crystal; symmetry; case; functional; remark; result; experiment
ZnPS₃; -; V_P× in a sheet, periodic cell with 30 atoms; PBEsol; -; "net magnetic moment of the simulation cell (spin only) 1 μB; highest spin magnetic moment among all atomic sites 0.168 μB"; -
triclinic Y₃PtGa₃; P-1, No. 2; -; HSE06; -; electronic density of states near the Fermi level (within about 0.4 eV) 0.448 states/eV per atom; -
orthorhombic CaPd₂Sn; Pmmn, No. 59; -; LDA; doubtful: it includes the strain energy of another functional's geometry; E_form -0.73 eV atom⁻¹; -
CoNi7; P-6m2; Fe substituting for Ni (site 1 of 3), 1 in 21; PBEsol; -; "lattice parameter a 4.908 angstrom; unit-cell parameter c 4.007 angstrom; average distance from the dopant site to its 12 nearest neighbors 2.453 angstrom; atomic volume change ΔΩ/Ω0 0.314 %"; -
orthorhombic Nb₁₃Au₃; Pmmm, No. 47; -; PBEsol; -; electronic density of states near the Fermi level (within about 0.4 eV) 1.068 states/eV per atom; -
tetragonal Ag₂CuInS₄(100); I-4, No. 82; slab thickness = 8.4 Å; r2SCAN; -; "mean nearest-neighbor separation 2.302 angstrom; distance between the top and bottom atomic planes of the slab 9.053 angstrom; shortest interatomic contact 2.074 angstrom"; -
CdSb6S8I4; P-1; neutral Sb vacancy (site 2 of 3), 38-atom cell, from the pure elements; optPBE-vdW; doubtful: it includes the strain energy of another functional's geometry; formation energy 2.43 eV; -
tetragonal ScPd₉Ag₂; P4/mmm, No. 123; V_Ag×, 24-atom supercell, elemental reference states; HSE06; doubtful: it includes the strain energy of another functional's geometry; formation energy 1.55 eV; -
ilmenite-type ZnSnO₃; -; Ta_Zn, site fraction 1/8; HLE16; -; "calculated widest DOS gap near the Fermi level EF 1.642 eV; calculated HOMO-LUMO gap 0.000 eV"; undoped ZnSnO3 (R-3): optical gap 3.7 eV (at an unstated temperature, by optical absorption)
hexagonal NbSe₂; P-6m2, No. 187; Ir_Nb (site 1 of 3), site fraction 1/12; OFR2; doubtful: it includes the strain energy of another functional's geometry; substitution energy E_sub 1.71 eV; -
orthorhombic FePd₂S₂; Ibam, No. 72; -; PBEsol; -; electronic density of states near the Fermi level (within about 0.4 eV) 0.532 states/eV per atom; -
monoclinic SnSiGe₂Se₈; C2, No. 5; -; HSE06; -; calculated electronic band gap 2.59 eV; -
AgC4N3; Ima2; sheet, 1 layer; r²SCAN+D4; -; valence band maximum below the vacuum level 5.99 eV; -
orthorhombic La₂PdAs(001); Cmcm, No. 63; slab thickness = 6.5 Å; HSE06; -; workfunction 2.93 eV; -
CrNiN2; I-42d; -; AM05; -; "electronic density of states near the Fermi level (within about 0.4 eV) 0.651 states/eV per atom; spin polarization near EF 10.93 %; highest spin magnetic moment among all atomic sites 0.531 μB"; -
trigonal SnBiSe; P3m1, No. 156; V_Bi× (next to 3 Bi and 3 Se), periodic cell with 24 atoms; optB88-vdW; -; calculated HOMO-LUMO gap 0.000 eV; -